DFT results

- Pb4SSeTe2, freestanding sheet: DFT-LDA (remark: doubtful) electron affinity 4.4 eV
- Li5Ti2Ni5O12 (space group C2, #5): r2SCAN meta-GGA largest spin moment on one atom 1.620 μB
- Hf2Ti2C3N (space group R3m, #160), at 3 GPa: TPSS density of states within about 0.2 eV of the Fermi level 0.180 states/eV per atom
- GeSiC (space group Imm2), +1% biaxial strain in the (001) plane: DFT (PBEsol) calculated band gap 0.0 eV
- hcp niobium metal: DFT (PBE) density of states within about 0.2 eV of the Fermi level 1.336 states/eV per atom, mean Fermi velocity 5.061 10⁵ m/s
- face-centered cubic zirconium: revPBE volume 24 Å³ per atom; vs measured: Zr (Im-3m): volume = 23.72 Å³/atom (diffraction)
- W2VGeSi5 (space group Cm, #8): MACE-MPA-0 (machine-learned potential) volume 14 Å³ per atom
- InGa5N6 (space group Cm, #8), +3% uniaxial strain along [001]: PET-OMAD-S (machine-learned potential) energy relative to the unstrained cell 9.613 meV/atom, uniaxial stress, positive in tension 8.559 GPa
- Cd2Hg2STe3 (space group Pm, #6), +2.4% biaxial strain in the (100) plane, other dimensions held: Stillinger-Weber (force field) energy relative to the unstrained cell 11.06 meV/atom, mean in-plane stress, positive in tension 2.233 GPa
- Eu2MgO3 (space group Immm, #71), -2.4% biaxial strain in the (010) plane, other dimensions held: DFT (PBEsol) mean distance to the nearest neighbour 2.232 Å, shortest distance from Eu to its first shell of neighbours 2.335 Å, longest distance from Eu to its first shell of neighbours 2.480 Å
- Gd4Pd4Ge3 (space group C2/c, #15): PBE+U formation energy -0.9 eV per atom
- CdZnS2 (space group P3m1, #156), +4.5% biaxial strain in the (0001) plane: DFT (PBE) strain normal to the (0001) plane -3.004 %
- Ba2FeTaO6 (space group Fm-3m): DFT-LDA magnetic moment 0.5 μB per atom
- NiSi2 (nickel disilicide) (space group Fm-3m, #225), +3% uniaxial strain along [001]: GFN1-xTB (tight binding) lowest optical phonon at the zone centre (negative if imaginary) 149.1 cm⁻¹
- FeNiB2 (space group Amm2, #38): vdW-DF2 magnetic moment 0.3 μB per atom
- TaIrAl2 (space group I-4m2, #119): DFT (PBE) calculated band gap 0.0 eV